According to BEEF-vdW, grossite (calcium dialuminate) has a cell parameter a of 12.966 angstrom, a unit-cell parameter b of 8.974 angstrom, a c of 5.511 angstrom and a β angle of 105.68 °. When it is measured, a = 12.894, b = 8.89, c = 5.449 Å (powder, X-ray diffraction, on the paper's own axes). According to DFT (PBEsol), Y2Fe14B (P42/mnm) has a mean atomic volume of 12.4 Å^3/atom. Experiment gives it a volume of 13.54 Å³/atom (diffraction). According to HSE06, corrected for spin-orbit coupling, delta-CsPbI3 (Pnma) has a calculated lowest direct bandgap of 2.58 eV. According to B3LYP, rubidium calcium fluoride (Pm-3m) has a mean atomic volume of 18.3 Å^3/atom. When it is measured, the volume is 17.56 Å³/atom (diffraction). According to BEEF-vdW, chromium aluminum carbide MAX phase (remark: in its own antiferromagnetic order) has a total magnetic moment per atom of 0.00 μ_B/atom. According to HSE06 hybrid DFT, LuMnO3 (P63cm) has a ΔH_f of -2.85 eV per atom. According to vdW-DF2, triclinic CuWO4 (P-1) has a μ_spin(Cu) of 0.57 Bohr magnetons. Experiment gives it an ordered moment of 0.67 μB (for Cu). At the r2SCANh level, wurtzite cadmium sulfide (P63mc) shows a cell parameter a of 4.159 angstrom and a c of 6.752 angstrom. Measurements on it find a = 4.16, c = 6.76 Å (wurtzite, 300 K).